Computed values

With r²SCAN, we obtain for rhombohedral TbAl₃(BO₃)₄ (R32) a volume of 9.0 Å³/atom. Measurements on it find a volume of 9.06 Å³/atom (100 K, diffraction). With r²SCAN, we obtain for CaHfO3 (R-3c) a volume of 12.9 Å³/atom. With r²SCAN, we obtain for La₃Ni₂O₇-2222 (Cmcm) a volume of 12.6 Å³/atom. When it is measured, the volume is 12.56 Å³/atom (diffraction). With r²SCAN, we obtain for petzite (Ag₃AuTe₂) a volume of 23.9 Å³/atom. When it is measured, the volume is 23.30 Å³/atom (diffraction). Calculations on Cu2CdSiTeS3 (Cm) with r²SCAN yield a volume of 21.1 Å³/atom. Calculations on wurtz-stannite Ag₂ZnSiS₄ with r²SCAN yield a volume of 20.8 Å³/atom. Calculations on tetragonal Sr(NH₂)₂ (I4₁/amd) with r²SCAN yield a volume of 11.8 Å³/atom. When Sr(NH2)2 (I41/amd) is measured, the volume is 11.58 Å³/atom (diffraction). With r²SCAN, we obtain for tetragonal Cu₂MgO₄ (I4₁/a) a volume of 9.6 Å³/atom. Calculations on rhombohedral K₂Sm₂IrO₇ (R3̄c) with r²SCAN yield a volume of 14.4 Å³/atom. With r²SCAN, we obtain for Ca3Al2Ge3O12 (Ia-3d) a volume of 11.1 Å³/atom. With r²SCAN+rVV10, we obtain for InTe (P63/mmc) a volume of 35.9 Å³/atom. Measurements on InTe (Fm-3m) find a volume of 29.22 Å³/atom (diffraction). With r²SCAN+rVV10, we obtain for orthorhombic MgCd₂Se₂S (Cmc2₁) a volume of 26.3 Å³/atom. With r²SCAN, we obtain for tetragonal ScRu₄B₄ (I4₁/acd) a volume of 11.2 Å³/atom. Calculations on tetragonal SrHCl (P4/nmm) with r²SCAN yield a volume of 19.6 Å³/atom. In experiments on it, the volume is 19.50 Å³/atom (diffraction). Calculations on rhombohedral Zn₂TeSe (R3m) with r²SCAN+rVV10 yield a volume of 25.2 Å³/atom. Calculations on monoclinic CsCdPO₄ (P2₁) with r²SCAN yield a volume of 17.7 Å³/atom. Experimentally, CsCdPO4 (P21) has a volume of 17.27 Å³/atom (100 K, diffraction).